Relaxed structures from a DFT study of Fe on Mo's site in MoTe2 (P63/mmc)

They can include metastable forms and reference structures, such as a clean host or a free molecule. Learned potentials proposed many of the starting structures, and made any amorphous part.

A periodic cell (FeMo37Te76, charge +2), relaxed in r2SCAN+rVV10:
114
Lattice="-12.3977 -9.2029 0 -14.1688 6.1353 0 -7.0844 0 -14.1809" pbc="T T T"
Te -26.561 -5.093 -12.394
Te -23.023 -5.089 -12.42
Te -15.906 -5.09 -12.423
Te -28.327 -2.027 -12.409
Te -24.789 -2.028 -12.396
Te -21.232 -2.037 -12.407
Te -17.689 -2.037 -12.411
Te -14.14 -2.025 -12.395
Te -10.604 -2.025 -12.409
Te -26.541 1.046 -12.399
Te -23.003 1.027 -12.399
Te -19.464 1.024 -12.391
Te -15.922 1.036 -12.393
Te -12.373 1.041 -12.409
Te -21.236 4.087 -12.422
Te -17.696 4.104 -12.408
Te -17.76 -8.128 -12.302
Te -19.462 -5.176 -12.307
Te -8.767 1.076 -12.304
Fe -19.469 -7.143 -10.6
Mo -15.902 -7.109 -10.597
Mo -28.34 -4.066 -10.599
Mo -24.776 -4.077 -10.599
Mo -21.27 -4.077 -10.598
Mo -17.652 -4.075 -10.597
Mo -14.153 -4.078 -10.599
Mo -26.562 -0.999 -10.599
Mo -23.002 -1.021 -10.6
Mo -19.459 -1.033 -10.598
Mo -15.922 -1.019 -10.598
Mo -12.361 -0.996 -10.598
Mo -8.818 -1.041 -10.596
Mo -24.763 2.068 -10.599
Mo -21.236 2.064 -10.599
Mo -17.697 2.066 -10.598
Mo -14.14 2.061 -10.599
Mo -10.623 2.092 -10.597
Mo -19.482 5.09 -10.597
Te -17.76 -8.129 -8.891
Te -19.462 -5.175 -8.887
Te -8.768 1.076 -8.887
Te -23.023 -5.088 -8.778
Te -15.906 -5.09 -8.775
Te -12.371 -5.089 -8.799
Te -28.325 -2.026 -8.789
Te -24.787 -2.027 -8.803
Te -21.234 -2.035 -8.79
Te -17.689 -2.036 -8.786
Te -14.14 -2.026 -8.802
Te -10.605 -2.027 -8.789
Te -23.003 1.026 -8.801
Te -19.464 1.025 -8.805
Te -15.921 1.037 -8.805
Te -12.374 1.041 -8.789
Te -21.235 4.087 -8.774
Te -17.696 4.104 -8.789
Te -14.162 4.11 -8.804
Te -19.481 -7.159 -5.316
Te -15.945 -7.16 -5.329
Te -12.398 -7.158 -5.333
Te -24.796 -4.091 -5.327
Te -21.248 -4.091 -5.326
Te -17.716 -4.092 -5.327
Te -14.17 -4.088 -5.327
Te -10.623 -4.089 -5.328
Te -23.024 -1.022 -5.327
Te -19.482 -1.022 -5.326
Te -15.94 -1.023 -5.327
Te -12.394 -1.022 -5.325
Te -8.854 -1.016 -5.324
Te -5.311 -1.017 -5.325
Te -21.255 2.046 -5.323
Te -17.711 2.046 -5.326
Te -14.167 2.047 -5.327
Te -10.62 2.042 -5.326
Te -15.94 5.111 -5.326
Mo -14.169 -8.179 -3.537
Mo -23.025 -5.113 -3.533
Mo -19.482 -5.114 -3.525
Mo -15.941 -5.113 -3.533
Mo -12.398 -5.114 -3.537
Mo -8.858 -5.114 -3.528
Mo -24.798 -2.045 -3.535
Mo -21.255 -2.044 -3.531
Mo -17.712 -2.046 -3.532
Mo -14.169 -2.044 -3.531
Mo -10.625 -2.045 -3.531
Mo -7.084 -2.043 -3.531
Mo -19.482 1.023 -3.531
Mo -15.94 1.022 -3.532
Mo -12.397 1.024 -3.531
Mo -8.854 1.024 -3.522
Mo -5.313 1.024 -3.524
Mo -17.712 4.092 -3.53
Mo -14.17 4.091 -3.529
Te -15.934 -7.156 -1.734
Te -12.397 -7.157 -1.742
Te -24.794 -4.087 -1.734
Te -21.255 -4.089 -1.735
Te -17.708 -4.09 -1.734
Te -14.165 -4.092 -1.737
Te -10.63 -4.091 -1.734
Te -7.084 -4.09 -1.735
Te -23.029 -1.026 -1.733
Te -19.482 -1.022 -1.735
Te -15.941 -1.022 -1.735
Te -12.397 -1.022 -1.736
Te -8.854 -1.024 -1.732
Te -5.312 -1.023 -1.732
Te -17.709 2.046 -1.735
Te -14.168 2.046 -1.735
Te -10.628 2.047 -1.732
Te -7.082 2.046 -1.725
Te -15.94 5.118 -1.734

A periodic cell (FeMo37Te76, charge -1, net moment 3 μB), relaxed in r2SCAN+rVV10:
114
Lattice="-12.3977 -9.2029 0 -14.1688 6.1353 0 -7.0844 0 -14.1809" pbc="T T T"
Te -28.308 -2.058 -12.46
Te -21.24 -2.013 -12.459
Te -17.709 -2.015 -12.463
Te -10.645 -2.047 -12.457
Te -12.407 1.013 -12.462
Te -17.683 4.091 -12.457
Te -26.555 -5.115 -12.419
Te -23.018 -5.103 -12.439
Te -15.933 -5.107 -12.432
Te -24.78 -2.037 -12.429
Te -14.168 -2.042 -12.416
Te -26.566 1.018 -12.43
Te -23.026 1.038 -12.427
Te -19.472 1.037 -12.42
Te -15.932 1.029 -12.435
Te -21.249 4.09 -12.441
Te -17.734 -8.156 -12.32
Te -19.474 -5.139 -12.322
Te -8.821 1.044 -12.315
Fe -19.474 -7.148 -10.636
Mo -15.83 -7.149 -10.635
Mo -28.335 -4.081 -10.635
Mo -24.779 -4.081 -10.637
Mo -14.162 -4.094 -10.635
Mo -21.304 -4.005 -10.637
Mo -17.65 -3.999 -10.636
Mo -8.883 -1.116 -10.636
Mo -26.559 -1.036 -10.635
Mo -23 -1.008 -10.637
Mo -19.469 -1.023 -10.637
Mo -15.956 -1.009 -10.636
Mo -12.385 -1.007 -10.636
Mo -14.154 2.024 -10.636
Mo -24.809 2.06 -10.636
Mo -21.251 2.06 -10.636
Mo -17.683 2.066 -10.636
Mo -10.722 2.066 -10.637
Mo -19.446 5.026 -10.636
Te -17.734 -8.157 -8.952
Te -8.822 1.044 -8.958
Te -19.476 -5.14 -8.949
Te -14.168 -2.041 -8.854
Te -19.471 1.035 -8.853
Te -14.156 4.088 -8.853
Te -23.019 -5.103 -8.835
Te -15.934 -5.108 -8.839
Te -12.395 -5.118 -8.841
Te -28.308 -2.058 -8.811
Te -24.778 -2.038 -8.844
Te -21.24 -2.012 -8.816
Te -17.71 -2.015 -8.809
Te -10.645 -2.048 -8.815
Te -23.024 1.037 -8.846
Te -15.932 1.028 -8.837
Te -12.405 1.013 -8.81
Te -21.248 4.09 -8.831
Te -17.684 4.091 -8.814
Te -19.481 -7.158 -5.343
Te -15.943 -7.157 -5.346
Te -12.397 -7.158 -5.344
Te -24.797 -4.09 -5.343
Te -21.251 -4.089 -5.345
Te -17.712 -4.092 -5.346
Te -14.169 -4.088 -5.344
Te -10.626 -4.091 -5.342
Te -23.025 -1.022 -5.342
Te -19.482 -1.02 -5.342
Te -15.938 -1.022 -5.341
Te -12.398 -1.025 -5.341
Te -8.855 -1.019 -5.345
Te -5.311 -1.018 -5.344
Te -21.256 2.043 -5.343
Te -17.712 2.046 -5.342
Te -14.169 2.049 -5.342
Te -10.622 2.045 -5.348
Te -15.939 5.111 -5.341
Mo -14.169 -8.179 -3.548
Mo -23.024 -5.112 -3.547
Mo -19.481 -5.113 -3.546
Mo -15.939 -5.112 -3.545
Mo -12.398 -5.113 -3.546
Mo -8.858 -5.114 -3.542
Mo -24.797 -2.045 -3.545
Mo -21.255 -2.044 -3.545
Mo -17.711 -2.046 -3.547
Mo -14.169 -2.046 -3.542
Mo -10.625 -2.046 -3.545
Mo -7.084 -2.044 -3.549
Mo -19.483 1.024 -3.545
Mo -15.94 1.024 -3.545
Mo -12.396 1.024 -3.549
Mo -8.854 1.024 -3.545
Mo -5.313 1.025 -3.543
Mo -17.711 4.092 -3.544
Mo -14.169 4.092 -3.541
Te -15.936 -7.157 -1.746
Te -12.397 -7.158 -1.748
Te -24.793 -4.088 -1.745
Te -21.252 -4.091 -1.75
Te -17.71 -4.09 -1.747
Te -14.165 -4.093 -1.744
Te -10.629 -4.092 -1.744
Te -7.084 -4.089 -1.747
Te -23.027 -1.025 -1.744
Te -19.48 -1.022 -1.749
Te -15.941 -1.022 -1.747
Te -12.396 -1.02 -1.749
Te -8.853 -1.022 -1.75
Te -5.314 -1.023 -1.749
Te -17.71 2.045 -1.748
Te -14.167 2.044 -1.746
Te -10.627 2.045 -1.75
Te -7.083 2.047 -1.746
Te -15.94 5.118 -1.745

A periodic cell (FeMo37Te76, charge +1, net moment 1 μB), relaxed in r2SCAN+rVV10:
114
Lattice="-12.3977 -9.2029 0 -14.1688 6.1353 0 -7.0844 0 -14.1809" pbc="T T T"
Te -28.344 -2.055 -12.457
Te -10.628 -2.053 -12.452
Te -21.252 -2.021 -12.451
Te -17.704 -2.028 -12.451
Te -12.381 1.016 -12.457
Te -21.252 4.048 -12.467
Te -17.702 4.08 -12.458
Te -26.571 -5.115 -12.422
Te -23.028 -5.107 -12.441
Te -19.483 -5.104 -12.384
Te -15.937 -5.11 -12.438
Te -24.806 -2.044 -12.434
Te -14.153 -2.045 -12.424
Te -26.569 1.017 -12.435
Te -23.031 1.016 -12.43
Te -19.47 1.02 -12.427
Te -15.922 1.018 -12.43
Te -17.79 -8.17 -12.317
Te -8.773 1.038 -12.316
Mo -15.896 -7.152 -10.635
Fe -19.479 -7.029 -10.637
Mo -28.361 -4.083 -10.635
Mo -24.791 -4.086 -10.636
Mo -14.165 -4.095 -10.634
Mo -21.273 -4.046 -10.636
Mo -17.694 -4.049 -10.635
Mo -8.833 -1.13 -10.635
Mo -26.588 -1.032 -10.636
Mo -23.025 -1.03 -10.637
Mo -19.473 -1.031 -10.636
Mo -15.934 -1.031 -10.635
Mo -12.373 -1.009 -10.635
Mo -24.806 2.044 -10.635
Mo -21.251 2.039 -10.636
Mo -14.14 2.03 -10.635
Mo -17.689 2.053 -10.635
Mo -10.667 2.059 -10.635
Mo -19.493 5 -10.636
Te -17.791 -8.17 -8.955
Te -8.771 1.037 -8.956
Te -19.483 -5.106 -8.889
Te -23.027 -5.106 -8.83
Te -15.937 -5.111 -8.831
Te -12.398 -5.119 -8.835
Te -28.343 -2.054 -8.815
Te -10.628 -2.053 -8.818
Te -24.805 -2.043 -8.839
Te -21.252 -2.022 -8.822
Te -17.704 -2.028 -8.819
Te -14.153 -2.044 -8.845
Te -23.029 1.015 -8.841
Te -19.469 1.018 -8.845
Te -15.922 1.018 -8.841
Te -12.382 1.016 -8.813
Te -21.25 4.047 -8.805
Te -17.702 4.08 -8.813
Te -14.171 4.088 -8.85
Te -19.48 -7.158 -5.336
Te -15.944 -7.158 -5.343
Te -12.398 -7.158 -5.346
Te -24.796 -4.092 -5.342
Te -21.251 -4.089 -5.341
Te -17.713 -4.091 -5.341
Te -14.171 -4.088 -5.342
Te -10.625 -4.09 -5.343
Te -23.025 -1.022 -5.342
Te -19.483 -1.021 -5.341
Te -15.94 -1.022 -5.342
Te -12.396 -1.023 -5.34
Te -8.853 -1.017 -5.341
Te -5.312 -1.017 -5.34
Te -21.256 2.043 -5.339
Te -17.711 2.046 -5.342
Te -14.168 2.047 -5.342
Te -10.619 2.043 -5.344
Te -15.939 5.111 -5.341
Mo -14.169 -8.178 -3.55
Mo -23.025 -5.113 -3.546
Mo -19.482 -5.113 -3.542
Mo -15.94 -5.113 -3.545
Mo -12.398 -5.112 -3.549
Mo -8.858 -5.115 -3.542
Mo -24.797 -2.045 -3.549
Mo -21.256 -2.043 -3.544
Mo -17.711 -2.045 -3.545
Mo -14.17 -2.044 -3.545
Mo -10.625 -2.045 -3.546
Mo -7.084 -2.044 -3.546
Mo -19.482 1.024 -3.545
Mo -15.94 1.023 -3.546
Mo -12.395 1.024 -3.548
Mo -8.853 1.025 -3.54
Mo -5.313 1.025 -3.539
Mo -17.711 4.091 -3.544
Mo -14.169 4.091 -3.543
Te -12.397 -7.157 -1.754
Te -12.396 -1.021 -1.751
Te -14.167 2.043 -1.751
Te -15.934 -7.157 -1.746
Te -24.795 -4.087 -1.749
Te -21.254 -4.089 -1.75
Te -17.709 -4.09 -1.748
Te -14.165 -4.091 -1.749
Te -10.629 -4.091 -1.748
Te -7.084 -4.091 -1.749
Te -23.03 -1.026 -1.745
Te -19.482 -1.021 -1.749
Te -15.941 -1.022 -1.748
Te -8.853 -1.024 -1.748
Te -5.313 -1.023 -1.748
Te -17.71 2.045 -1.749
Te -10.627 2.046 -1.748
Te -7.083 2.046 -1.743
Te -15.939 5.118 -1.748

A periodic cell (FeMo17Te36, charge +2), relaxed in HSE06:
54
Lattice="10.6266 0 0 5.3133 9.2029 0 0 0 14.1809" pbc="T T T"
Te 8.877 7.173 1.745
Te 5.326 1.035 1.799
Te 3.554 4.1 1.775
Te 7.091 4.112 1.769
Te 5.332 7.153 1.77
Te 12.413 7.167 1.79
Te 1.705 1.05 1.879
Te 8.956 1.078 1.87
Te 10.619 4.031 1.878
Mo 3.55 2.072 3.57
Mo 7.096 2.081 3.57
Fe 10.637 2.056 3.552
Mo 5.319 5.113 3.565
Mo 12.429 5.117 3.569
Mo 8.814 5.164 3.569
Mo 7.107 8.121 3.568
Mo 10.626 8.178 3.565
Mo 14.2 8.165 3.57
Te 10.619 4.026 5.248
Te 5.327 1.036 5.332
Te 1.699 1.052 5.25
Te 8.964 1.081 5.26
Te 12.413 7.167 5.341
Te 3.556 4.1 5.361
Te 7.092 4.11 5.365
Te 5.333 7.153 5.364
Te 8.876 7.171 5.388
Te 3.529 2.032 8.838
Te 7.078 2.033 8.839
Te 10.619 2.037 8.846
Te 5.303 5.105 8.846
Te 8.85 5.103 8.839
Te 12.386 5.104 8.838
Te 7.076 8.178 8.841
Te 10.619 8.174 8.844
Te 14.16 8.176 8.839
Mo 1.765 1.021 10.613
Mo 5.308 1.022 10.607
Mo 8.851 1.019 10.61
Mo 3.533 4.084 10.606
Mo 7.083 4.085 10.605
Mo 10.622 4.087 10.609
Mo 5.308 7.16 10.607
Mo 8.849 7.154 10.607
Mo 12.395 7.154 10.607
Te 3.533 2.039 12.381
Te 7.075 2.039 12.379
Te 10.616 2.039 12.38
Te 5.303 5.105 12.371
Te 8.847 5.106 12.377
Te 12.387 5.106 12.379
Te 7.074 8.174 12.379
Te 10.618 8.175 12.374
Te 14.158 8.175 12.38

A periodic cell (FeMo17Te36, charge +2), relaxed in HSE06:
54
Lattice="10.6266 0 0 5.3133 9.2029 0 0 0 14.1809" pbc="T T T"
Te 5.33 1.01 1.737
Te 8.894 7.183 1.715
Te 12.392 7.182 1.733
Te 3.55 4.098 1.781
Te 7.088 4.109 1.775
Te 10.623 4.116 1.848
Te 5.329 7.151 1.775
Te 1.779 1.013 1.852
Te 8.886 1.04 1.858
Mo 3.621 2.043 3.556
Mo 7.018 2.063 3.556
Fe 10.65 2.066 3.554
Mo 5.316 5.112 3.554
Mo 8.814 5.212 3.555
Mo 12.436 5.188 3.555
Mo 7.148 8.095 3.555
Mo 14.149 8.11 3.555
Mo 10.637 8.187 3.555
Te 1.78 1.011 5.261
Te 8.887 1.039 5.252
Te 3.551 4.097 5.329
Te 7.089 4.108 5.335
Te 10.623 4.114 5.261
Te 5.33 7.149 5.334
Te 5.33 1.009 5.373
Te 8.895 7.18 5.394
Te 12.394 7.182 5.377
Te 3.53 2.035 8.85
Te 7.078 2.036 8.85
Te 12.387 5.103 8.85
Te 14.161 8.175 8.849
Te 10.618 2.036 8.852
Te 5.304 5.104 8.855
Te 8.848 5.104 8.85
Te 7.074 8.175 8.851
Te 10.619 8.174 8.858
Mo 1.765 1.019 10.621
Mo 5.308 1.024 10.62
Mo 8.851 1.019 10.62
Mo 3.534 4.085 10.619
Mo 7.082 4.085 10.619
Mo 10.621 4.087 10.619
Mo 5.307 7.158 10.62
Mo 8.848 7.154 10.62
Mo 12.397 7.153 10.619
Te 3.53 2.038 12.391
Te 7.077 2.039 12.391
Te 10.616 2.039 12.389
Te 5.303 5.105 12.385
Te 8.847 5.104 12.389
Te 12.386 5.104 12.39
Te 7.074 8.175 12.39
Te 10.619 8.175 12.382
Te 14.159 8.175 12.391

A periodic cell (FeMo17Te36, charge +1, net moment 1 μB), relaxed in HSE06:
54
Lattice="10.6266 0 0 5.3133 9.2029 0 0 0 14.1809" pbc="T T T"
Te 5.331 1.01 1.707
Te 5.328 7.123 1.738
Te 8.891 7.194 1.704
Te 12.382 7.192 1.72
Te 3.54 4.087 1.795
Te 7.104 4.1 1.783
Te 10.627 4.163 1.797
Te 1.753 1.005 1.883
Te 8.924 1.029 1.891
Mo 3.647 2.011 3.544
Mo 7.007 2.042 3.545
Fe 10.667 2.19 3.546
Mo 5.324 5.122 3.545
Mo 8.844 5.229 3.545
Mo 12.396 5.204 3.545
Mo 7.114 8.03 3.544
Mo 14.173 8.056 3.543
Mo 10.629 8.216 3.545
Te 1.754 1.004 5.208
Te 8.924 1.028 5.198
Te 3.54 4.086 5.294
Te 7.104 4.099 5.306
Te 10.627 4.165 5.292
Te 5.327 7.122 5.35
Te 5.331 1.009 5.382
Te 8.891 7.194 5.385
Te 12.386 7.193 5.369
Te 3.55 2.049 8.862
Te 7.099 2.049 8.863
Te 10.638 2.05 8.865
Te 5.325 5.113 8.866
Te 8.866 5.118 8.865
Te 12.41 5.117 8.863
Te 7.094 8.187 8.865
Te 10.64 8.188 8.871
Te 14.184 8.187 8.864
Mo 1.785 1.032 10.636
Mo 5.329 1.037 10.635
Mo 8.872 1.032 10.635
Mo 3.555 4.096 10.635
Mo 7.101 4.095 10.636
Mo 10.642 4.099 10.634
Mo 5.329 7.165 10.635
Mo 8.868 7.167 10.635
Mo 12.418 7.165 10.634
Te 3.551 2.049 12.408
Te 7.099 2.049 12.408
Te 10.638 2.051 12.405
Te 5.324 5.113 12.404
Te 8.867 5.117 12.404
Te 12.409 5.117 12.406
Te 7.094 8.186 12.406
Te 10.641 8.187 12.399
Te 14.183 8.186 12.406

A periodic cell (FeMo17Te36, charge -1, net moment 3 μB), relaxed in HSE06:
54
Lattice="10.6266 0 0 5.3133 9.2029 0 0 0 14.1809" pbc="T T T"
Te 5.324 0.982 1.676
Te 8.904 7.194 1.681
Te 12.369 7.206 1.681
Te 3.513 4.078 1.83
Te 7.101 4.087 1.798
Te 5.316 7.149 1.783
Te 1.771 0.998 1.861
Te 8.863 1.034 1.866
Te 10.616 4.109 1.867
Mo 3.684 1.943 3.542
Mo 6.964 1.995 3.542
Fe 10.63 2.035 3.541
Mo 5.325 5.116 3.542
Mo 8.82 5.289 3.542
Mo 12.392 5.305 3.541
Mo 7.183 8.052 3.542
Mo 14.092 8.097 3.542
Mo 10.629 8.2 3.542
Te 1.77 0.998 5.223
Te 8.863 1.034 5.217
Te 10.616 4.109 5.215
Te 3.513 4.078 5.253
Te 7.102 4.087 5.284
Te 5.316 7.148 5.301
Te 5.323 0.981 5.407
Te 8.904 7.194 5.402
Te 12.37 7.206 5.403
Te 3.539 2.046 8.858
Te 7.086 2.047 8.86
Te 10.627 2.046 8.859
Te 5.312 5.11 8.856
Te 8.855 5.11 8.859
Te 12.397 5.111 8.857
Te 7.081 8.181 8.859
Te 10.626 8.183 8.867
Te 14.171 8.183 8.859
Mo 1.773 1.026 10.633
Mo 5.316 1.032 10.634
Mo 8.861 1.028 10.632
Mo 3.545 4.094 10.633
Mo 7.086 4.095 10.633
Mo 10.63 4.094 10.632
Mo 5.317 7.159 10.632
Mo 8.855 7.16 10.632
Mo 12.405 7.159 10.632
Te 3.539 2.046 12.407
Te 7.087 2.046 12.406
Te 10.627 2.046 12.406
Te 5.311 5.111 12.409
Te 8.855 5.111 12.406
Te 12.397 5.111 12.408
Te 7.081 8.181 12.405
Te 10.627 8.18 12.398
Te 14.172 8.182 12.404

A periodic cell (FeMo17Te36, charge +2, net moment 2 μB), relaxed in HSE06:
54
Lattice="10.6266 0 0 5.3133 9.2029 0 0 0 14.1809" pbc="T T T"
Te 5.324 0.999 1.704
Te 5.317 7.131 1.742
Te 8.882 7.185 1.691
Te 12.374 7.184 1.702
Te 3.533 4.083 1.787
Te 7.084 4.096 1.76
Te 10.615 4.141 1.825
Te 1.765 0.991 1.852
Te 8.904 1.029 1.882
Mo 3.631 2.006 3.534
Mo 6.994 2.055 3.534
Fe 10.685 2.124 3.535
Mo 5.317 5.118 3.534
Mo 8.799 5.233 3.534
Mo 12.403 5.217 3.534
Mo 7.121 8.037 3.536
Mo 14.144 8.063 3.534
Mo 10.623 8.193 3.534
Te 1.762 0.994 5.221
Te 8.903 1.032 5.189
Te 10.614 4.148 5.245
Te 3.531 4.086 5.283
Te 7.083 4.097 5.309
Te 5.313 7.132 5.329
Te 5.323 1.002 5.366
Te 8.881 7.187 5.379
Te 12.374 7.188 5.369
Te 3.537 2.044 8.87
Te 7.084 2.043 8.87
Te 10.624 2.043 8.871
Te 5.31 5.11 8.872
Te 8.852 5.112 8.871
Te 12.395 5.111 8.869
Te 7.08 8.181 8.873
Te 10.625 8.183 8.877
Te 14.169 8.181 8.87
Mo 1.773 1.025 10.641
Mo 5.316 1.03 10.64
Mo 8.86 1.026 10.64
Mo 3.543 4.092 10.639
Mo 7.089 4.091 10.64
Mo 10.629 4.093 10.637
Mo 5.315 7.16 10.64
Mo 8.858 7.161 10.641
Mo 12.404 7.16 10.639
Te 3.539 2.042 12.408
Te 7.085 2.042 12.409
Te 10.624 2.043 12.406
Te 5.311 5.107 12.405
Te 8.855 5.108 12.405
Te 12.395 5.108 12.406
Te 7.08 8.178 12.406
Te 10.628 8.179 12.401
Te 14.169 8.179 12.407

A periodic cell (FeMo17Te36, charge -2, net moment 2 μB), relaxed in HSE06:
54
Lattice="10.6266 0 0 5.3133 9.2029 0 0 0 14.1809" pbc="T T T"
Te 5.323 0.977 1.655
Te 8.908 7.197 1.701
Te 12.375 7.208 1.665
Te 3.506 4.078 1.838
Te 7.1 4.096 1.809
Te 5.321 7.158 1.784
Te 1.775 1.01 1.855
Te 8.861 1.04 1.883
Te 10.622 4.078 1.876
Mo 3.696 1.931 3.541
Mo 6.906 1.984 3.542
Fe 10.651 2.005 3.541
Mo 5.316 5.128 3.541
Mo 8.845 5.28 3.542
Mo 12.379 5.32 3.542
Mo 7.177 8.088 3.542
Mo 14.079 8.073 3.542
Mo 10.657 8.197 3.542
Te 1.774 1.01 5.228
Te 8.861 1.041 5.202
Te 3.506 4.078 5.244
Te 10.623 4.078 5.206
Te 7.1 4.096 5.274
Te 5.321 7.156 5.302
Te 5.32 0.976 5.428
Te 8.907 7.198 5.383
Te 12.375 7.207 5.419
Te 3.539 2.047 8.857
Te 7.087 2.048 8.858
Te 10.626 2.047 8.855
Te 5.311 5.111 8.85
Te 8.855 5.111 8.856
Te 12.397 5.112 8.856
Te 7.082 8.182 8.856
Te 10.626 8.183 8.864
Te 14.172 8.184 8.856
Mo 1.772 1.027 10.632
Mo 5.316 1.031 10.634
Mo 8.861 1.028 10.632
Mo 3.546 4.095 10.633
Mo 7.083 4.096 10.633
Mo 10.628 4.093 10.633
Mo 5.316 7.157 10.631
Mo 8.856 7.159 10.632
Mo 12.403 7.16 10.632
Te 3.539 2.047 12.409
Te 7.088 2.048 12.408
Te 10.627 2.046 12.409
Te 5.311 5.112 12.414
Te 8.854 5.111 12.409
Te 12.396 5.111 12.409
Te 7.082 8.181 12.407
Te 10.626 8.18 12.401
Te 14.172 8.182 12.406

A periodic cell (FeMo17Te36, charge -2, net moment 4 μB), relaxed in HSE06:
54
Lattice="10.6266 0 0 5.3133 9.2029 0 0 0 14.1809" pbc="T T T"
Te 5.327 0.99 1.685
Te 8.899 7.189 1.716
Te 12.377 7.201 1.685
Te 1.789 0.978 1.812
Te 3.497 4.073 1.833
Te 7.098 4.096 1.798
Te 10.608 4.144 1.794
Te 5.321 7.147 1.781
Te 8.882 1.036 1.876
Mo 3.648 1.945 3.541
Mo 6.96 2.006 3.542
Fe 10.645 2.04 3.542
Mo 5.315 5.117 3.542
Mo 8.84 5.246 3.541
Mo 12.366 5.283 3.541
Mo 7.166 8.082 3.543
Mo 14.095 8.085 3.542
Mo 10.652 8.204 3.542
Te 8.88 1.036 5.208
Te 3.497 4.073 5.249
Te 1.788 0.977 5.271
Te 7.099 4.097 5.285
Te 10.61 4.144 5.29
Te 5.319 7.146 5.304
Te 5.324 0.989 5.399
Te 8.901 7.186 5.367
Te 12.377 7.2 5.398
Te 3.54 2.046 8.856
Te 7.087 2.048 8.859
Te 10.629 2.049 8.857
Te 5.309 5.11 8.853
Te 8.854 5.111 8.854
Te 12.395 5.111 8.853
Te 7.081 8.179 8.856
Te 10.624 8.182 8.864
Te 14.172 8.183 8.859
Mo 1.776 1.025 10.632
Mo 5.316 1.031 10.634
Mo 8.862 1.029 10.632
Mo 3.542 4.093 10.633
Mo 7.085 4.096 10.632
Mo 10.629 4.098 10.634
Mo 5.317 7.156 10.632
Mo 8.854 7.157 10.632
Mo 12.404 7.158 10.631
Te 3.539 2.045 12.41
Te 7.089 2.047 12.407
Te 10.629 2.047 12.407
Te 5.31 5.11 12.411
Te 8.853 5.112 12.412
Te 12.396 5.111 12.411
Te 7.082 8.179 12.407
Te 10.625 8.178 12.401
Te 14.172 8.181 12.404

A periodic cell (FeMo17Te36), relaxed in HSE06:
54
Lattice="10.6266 0 0 5.3133 9.2029 0 0 0 14.1809" pbc="T T T"
Te 5.328 7.105 1.722
Te 5.322 1.042 1.753
Te 3.545 4.091 1.784
Te 7.117 4.102 1.779
Te 10.641 4.112 1.783
Te 8.88 7.175 1.757
Te 12.397 7.182 1.757
Te 1.626 1.049 1.944
Te 9.02 1.059 1.945
Mo 3.58 2.058 3.545
Mo 7.056 2.075 3.546
Fe 10.639 2.333 3.545
Mo 5.327 5.122 3.545
Mo 8.912 5.137 3.545
Mo 12.374 5.136 3.545
Mo 7.055 8.025 3.545
Mo 14.219 8.031 3.543
Mo 10.634 8.224 3.545
Te 1.627 1.048 5.147
Te 9.021 1.057 5.143
Te 5.323 1.042 5.337
Te 3.545 4.091 5.306
Te 7.117 4.102 5.312
Te 10.641 4.112 5.307
Te 8.88 7.175 5.333
Te 12.399 7.183 5.332
Te 5.327 7.105 5.366
Te 3.55 2.046 8.86
Te 7.1 2.045 8.86
Te 10.638 2.047 8.864
Te 5.326 5.109 8.867
Te 8.868 5.115 8.864
Te 12.409 5.116 8.863
Te 7.096 8.185 8.863
Te 10.639 8.187 8.868
Te 14.183 8.184 8.864
Mo 1.785 1.029 10.636
Mo 5.329 1.035 10.634
Mo 8.873 1.029 10.635
Mo 3.555 4.092 10.634
Mo 7.104 4.091 10.635
Mo 10.643 4.096 10.634
Mo 5.331 7.162 10.635
Mo 8.87 7.165 10.635
Mo 12.417 7.164 10.634
Te 3.551 2.047 12.409
Te 7.1 2.045 12.409
Te 10.638 2.047 12.406
Te 5.325 5.109 12.402
Te 8.868 5.114 12.404
Te 12.409 5.115 12.405
Te 7.096 8.184 12.407
Te 10.641 8.186 12.402
Te 14.183 8.183 12.407

A periodic cell (FeMo17Te36), relaxed in HSE06:
54
Lattice="10.6266 0 0 5.3133 9.2029 0 0 0 14.1809" pbc="T T T"
Te 5.331 1.016 1.709
Te 8.907 7.187 1.696
Te 12.369 7.191 1.708
Te 3.531 4.086 1.811
Te 7.112 4.099 1.788
Te 10.627 4.169 1.782
Te 5.326 7.135 1.762
Te 1.742 0.991 1.895
Te 8.934 1.02 1.899
Mo 3.648 2.001 3.544
Mo 7.009 2.039 3.544
Fe 10.662 2.261 3.546
Mo 5.332 5.12 3.545
Mo 8.856 5.23 3.545
Mo 12.373 5.221 3.545
Mo 7.168 8.014 3.545
Mo 14.126 8.049 3.543
Mo 10.63 8.219 3.545
Te 1.743 0.99 5.196
Te 8.934 1.019 5.19
Te 3.531 4.085 5.279
Te 7.112 4.098 5.301
Te 10.627 4.17 5.307
Te 5.325 7.134 5.327
Te 5.331 1.015 5.38
Te 8.907 7.187 5.393
Te 12.371 7.192 5.38
Te 3.55 2.047 8.861
Te 7.099 2.048 8.862
Te 10.639 2.049 8.864
Te 5.324 5.111 8.864
Te 8.866 5.117 8.865
Te 12.411 5.116 8.862
Te 7.093 8.185 8.864
Te 10.639 8.187 8.87
Te 14.184 8.185 8.863
Mo 1.786 1.03 10.635
Mo 5.329 1.036 10.635
Mo 8.873 1.03 10.635
Mo 3.556 4.094 10.635
Mo 7.101 4.094 10.636
Mo 10.643 4.098 10.634
Mo 5.329 7.162 10.635
Mo 8.868 7.166 10.635
Mo 12.418 7.164 10.634
Te 3.551 2.048 12.409
Te 7.1 2.047 12.409
Te 10.639 2.049 12.406
Te 5.324 5.112 12.406
Te 8.866 5.116 12.405
Te 12.411 5.116 12.407
Te 7.093 8.185 12.407
Te 10.641 8.186 12.4
Te 14.183 8.184 12.407
